Computed values

hybrid DFT (HSE06) gives monoclinic ZnWSe4 (space group #13) a computed E_gap of 0.0 eV.
DFT (LDA) gives orthorhombic Sr2LiCuP2 (space group #25) a computed E_gap of 0.0 eV.
DFT (r2SCAN) predicts that tetragonal Y2CoPdC (space group #123) ((001) biaxial strain, ε∥ = +2%, ε⊥ = 0) has a computed E_gap of 0.0 eV.
HSE06+D3(BJ) gives monoclinic SnPt3S3Se5 (space group #6) ((001) plane strained biaxially by +2%) a computed E_gap of 0.5 eV.
DFT (LDA) predicts that VPdPt (space group Pmmn) has a computed E_gap of 0.0 eV.
HSE12 predicts that monoclinic ordered Cu2GeTe0.5S0.5Se2 (space group #8) ((010) plane strained biaxially by -3%) has a computed E_gap of 1.3 eV.
DFT-PBEsol gives vacancy-ordered double perovskite rubidium hexachlorostannate (space group #225) a computed E_gap of 2.4 eV. Measurements on Rb2SnCl6 (Fm-3m) find an optical gap of 4.42 eV (powder, diffuse reflectance).
rev-vdW-DF2 gives rhombohedral Ga5B2N5P2 (space group #160) (using the Al5B2N5P2 cell parameters) a computed E_gap of 0.0 eV.
DFT (LDA) predicts that Sn3Si2GeN8 (space group Cm) (at 10 GPa) has a computed E_gap of 1.6 eV.
DFT (LDA) predicts that CO2 (space group Pa-3) (at 1 GPa) (remark: doubtful: the pseudopotential, basis or grid may have caused an error) has a computed E_gap of 7.5 eV.
mTASK predicts that monoclinic ordered Mg0.5Zn0.5S (space group #6) has a computed E_gap of 4.8 eV.
HSE12s+SOC gives hexagonal LaAu (space group #194) a computed E_gap of 0.0 eV.
DFT-PBEsol predicts that trigonal Ca3Mg6BiSb2As3 (space group #157) has a computed E_gap of 0.9 eV.
hybrid DFT (HSE06) predicts that monoclinic NiPd2CuSn4 (space group #12) (+1.2% uniaxial deformation along [001]) has a computed E_gap of 0.0 eV.
DFT (r2SCAN) gives tetragonal ordered MgSe0.5S0.5 (space group #115) (-2% uniaxial deformation along [100]) a computed E_gap of 3.4 eV.
vdW-DF3-opt1 predicts that orthorhombic TaAsTe (space group #71) has a computed E_gap of 0.0 eV.
DFT (r2SCAN) predicts that tetragonal PtAgIr6 (space group #123) has a computed E_gap of 0.0 eV.
DFT-PBEsol predicts that orthorhombic Mg4GaPb (space group #74) has a computed E_gap of 0.0 eV.
hybrid DFT (HSE06) gives trigonal GaGeTe3 (space group #162) a computed E_gap of 0.6 eV.
DFT (LDA) gives orthorhombic MnFePtNi (space group #47) (3 GPa) a computed E_gap of 0.0 eV.
hybrid DFT (HSE06) gives rhombohedral Nb4AlC2 (space group #166) a computed E_gap of 0.0 eV.
DFT (r2SCAN) gives tetragonal ordered MgSn0.5Si0.5N2 (space group #121) (1.5 GPa) a computed E_gap of 1.9 eV.
RS-DDH predicts that CdHfN2 (space group I41/amd) has a computed E_gap of 1.3 eV.
GW (G0W0@r²SCAN) predicts that Mg3HgZnS5 (space group R3m) has a computed E_gap of 2.4 eV.